Compound; Space group; System; Theory; Remark; Result; expt.
MgTiAg4; Cmmm; -; PBEsol; -; volume 16.7 Å³ per atom; -
ordered Sr0.5Ca0.5Zn2Al2N4; P1; -; SevenNet-0 (machine-learned potential); -; volume 12.1 Å³ per atom; -
CaAsS3; R-3; using the CaPS3 cell parameters; r2SCAN+D3(BJ); -; hole mass (harmonic mean over directions) 1.558 m_e; -
MgCd3Zn2Se6; P3m1; -; TASK; -; electron effective mass 0.18 electron masses; -
BaAg2SiS3Se; Cmc21; -; mBEEF; doubtful: it includes the strain energy of another functional's geometry; energy relative to the Cm order 0.050 meV/atom; -
ScIr2Ga4; R-3m; -; MACE-MPA-0 (machine-learned potential); without LO-TO splitting; highest zone-center phonon 254 cm⁻¹; -
CsGeTaS5; P-1; pressurized to 1 GPa; r²SCAN; doubtful; hole mass (harmonic mean over directions) 0.689 m_e; -
FeSi2; I4/mmm; -; HISS; -; volume 12.0 Å³ per atom; FeSi2 (P4/mmm): volume = 12.47 Å³/atom (diffraction)
Ti2MoIr2CoAl2; P-4m2; -; MACE-MPA-0 (machine-learned potential); without LO-TO splitting; highest zone-center phonon 350 cm⁻¹; -
CuInF4; P-43m; pressurized to 4 GPa; r²SCAN; -; "lattice constant a 4.552 Å; density 4.478 g/cm³; mean distance to the nearest neighbour 1.953 Å; mean distance from the In site to its 4 nearest neighbours 1.999 Å"; -
Pb2BiInS5; Cmc21; using the Ba2BiInS5 cell parameters; M08-HX; -; theoretical smallest direct gap 4.512 eV; -
KTlCdSnSe4; I222; using the KTlCdSnTe4 cell parameters; PBEsol; -; theoretical band gap 1.78 eV; -